1. HI2Pr in P63/mmc, no. 194: r2SCAN+D3(BJ) largest atomic spin magnetic moment 1.917 μ_B
2. Ni2O4Si in Fd-3m, no. 227, (110) biaxial strain, ε = -1.6%: r2SCAN+rVV10 largest atomic spin magnetic moment 1.678 μ_B, strain energy 5.940 meV atom⁻¹, average in-plane stress (tensile positive) -6.520 GPa; vs measured: unstrained Ni2O4Si (Pnma): ordered moment = 2.08 μB (for Ni, 2 K, neutron powder diffraction)
3. BrSeV in P21/m, no. 11: mTASK largest atomic spin magnetic moment 2.317 μ_B
4. CaLa2O6V in R-3, no. 148: EV93 largest atomic spin magnetic moment 0.917 μ_B
5. F6LiOs in P312, no. 149: HSE06 (remark: doubtful: two programs disagree under PBEsol) largest atomic spin magnetic moment 1.727 μ_B
6. Ba4ZnCuO6 in C2/m: r²SCAN largest atomic spin magnetic moment 0.565 μ_B
7. BaLaMnO4 in I4mm, no. 107: HSE06 largest atomic spin magnetic moment 3.403 μ_B
8. BCuHgO4Zn in I-4, no. 82: HSE06 largest atomic spin magnetic moment 0.002 μ_B
9. CaCoOS in Cmc21, no. 36: SCAN+rVV10 largest atomic spin magnetic moment 2.389 μ_B; vs measured: CaCoOS (P63mc): ordered moment = 2.72 μB (for Co, 8 K, neutron powder diffraction)
10. ilmenite-type Cl3MnNa: r²SCAN largest atomic spin magnetic moment 4.574 μ_B
11. V6WO12 in R-3, on the lattice of In6WO12: HSEsol largest atomic spin magnetic moment 1.715 μ_B
12. CoCrCuS4 in P222, no. 16: HSE06 (remark: doubtful) largest atomic spin magnetic moment 2.271 μ_B
13. F6NiPRb in P3, no. 143: r²SCAN largest atomic spin magnetic moment 1.670 μ_B
14. VFeSb in P63/mmc, +1.5% uniaxial strain along [1-100]: PBEsol+SOC (remark: doubtful) largest atomic spin magnetic moment 0.303 μ_B
15. Ba3NiO4 in R-3c, -2.4% uniaxial strain along [11-20]: r2SCAN+rVV10 largest atomic spin magnetic moment 1.368 μ_B
16. CrSBr in Pmmn: LDA+U largest atomic spin magnetic moment 2.878 μ_B; vs measured: ordered moment = 3.09 μB (orthorhombic FeOCl-type, for Cr, 1.8 K, neutron powder diffraction)